At the PBE+D3(BJ) level, GaAlO3 (R-3c) (remark: doubtful: it includes the strain energy of another functional's geometry) shows a heat of formation of -2.4 eV/atom.
According to HSE06@PBE, LiAuO (Fddd) has a computed minimum direct band gap of 1.390 eV.
At the GGA-PBE level, FeO2 (Fd-3m) shows a D_calc of 4.582 g/cm^3, an average nearest-neighbor distance of 1.895 Å, a lattice constant a of 7.986 Å and a ⟨d_NN⟩ (Fe site, 6-fold coordination) of 1.895 Å.
According to PET-OMat-S (machine-learned potential), CoCu (P4/nmm) has a G_Hill of 68.37 GPa, an E_VRH of 179.8 GPa, a c11 of 276.6 GPa, a c12 of 75.67 GPa, a c13 of 137.6 GPa and a c33 of 204.9 GPa.
At the GW (G0W0@PBEsol) level, Mg2HfSiO6 (R3) shows a computed energy band gap of 7.0 eV.
According to GGA-PBE, chalcopyrite MgSiN2 (biaxially strained by +0.75% in the (001) plane) (remark: without LO-TO splitting) has a highest optical phonon frequency at Γ of 848 cm⁻¹. In experiments on unstrained MgSiN2 (wurtzite-derived orthorhombic, Pna21), the highest zone-centre phonon is 1026 cm⁻¹ (powder, Raman).
According to PBE+D3(BJ), KF (Fm-3m) (biaxially strained by +2.4% in the (111) plane) has an energy difference ΔE with respect to the unstrained lattice of 2.765 meV/atom and an average in-plane stress (σ_xx + σ_yy)/2 (tensile > 0) of 1.133 GPa.
According to SevenNet-0 (machine-learned potential), CsSn (Cmcm) has a heat of formation of -0.4 eV/atom.
According to GGA-PBE, NiAs-type MoN (P63/mmc) (remark: without LO-TO splitting) has a highest optical phonon frequency at Γ of 605 cm⁻¹.
At the PET-OMat-S (machine-learned potential) level, Mg5S4Se (Cm) shows a K_0 of 52 GPa.
According to MACE-MPA-0 (machine-learned potential), Pb2ZrTiO6 (P4/mmm) has a heat of formation of -2.5 eV/atom.
At the LDA level, Ta2O5 (Pmm2) (-1.6% biaxial strain in the (001) plane) shows a hole effective mass (harmonic mean over directions) of 1.935 m0, an energy difference ΔE with respect to the unstrained lattice of 8.291 meV/atom and an average in-plane stress (σ_xx + σ_yy)/2 (tensile > 0) of -6.492 GPa.
According to GGA-PBE, BiRuLa2O6 (R3) (at 5 GPa) has a volume of 14 Å3/atom.
At the PET-OMat-S (machine-learned potential) level, Sn3GeO8 (C2/m) (-0.8% uniaxial strain along [010]) shows a volume of 12 Å3/atom.
According to SCAN, hexagonal Laves phase TaFe2 (remark: doubtful: it includes the strain energy of another functional's geometry) has a heat of formation of -0.1 eV/atom. Experiment gives it a formation enthalpy of -57.8 kJ/mol, or -0.2 eV/atom.
According to PET-MAD-S 1.6 (machine-learned potential), InBNP (R3m) has a volume of 14 Å3/atom.
At the GGA-PBE level, HfSi5N8 (Pm) shows a m_e* of 0.94 m0.
At the GGA-PBEsol level, TaNbO4 (Cmmm) shows a volume of 12 Å3/atom.
At the GGA-PBEsol level, MgAgN (Pnma) (-1.6% uniaxial strain along [100]) shows a lattice constant a of 7.478 Å, a b of 3.598 Å, a lattice parameter c of 5.742 Å, a D_calc of 6.285 g/cm^3, an average nearest-neighbor distance of 2.232 Å and a shortest Mg–neighbor distance in the first coordination shell of 2.186 Å.
At the GGA-PBEsol level, Ni3Au3Sn2 (R3m) (at 20 GPa) shows a lattice constant a of 4.280 Å, a lattice parameter c of 21.29 Å, a D_calc of 14.82 g/cm^3, an average nearest-neighbor distance of 2.561 Å and a ⟨d_NN⟩ (Au site, 8-fold coordination) of 2.654 Å.
According to GGA-PBEsol, Sr2AgAuP2 (P-6m2) (remark: doubtful) has a near-Fermi-level density of states (DOS, window half-width ≈ 0.2 eV) of 0.040 states/eV per atom.
At the GW (G0W0@PBE) level, Sc2InN3 (P-3m1) shows a computed energy band gap of 2.0 eV.
According to r²SCAN, CsLi3S2 (P-3m1) (biaxially strained by +1% in the (0001) plane) has a volume of 32 Å3/atom.
According to GGA-PBEsol, NaLiAsPN4 (I-4) (-1.5% axial strain in the [001] direction) has a lattice constant a of 4.970 Å, a lattice parameter c of 7.036 Å, a D_calc of 3.666 g/cm^3, an average nearest-neighbor distance of 1.821 Å, a shortest N–neighbor distance in the first coordination shell of 1.648 Å and a first-shell N bond distance (max.) of 1.810 Å.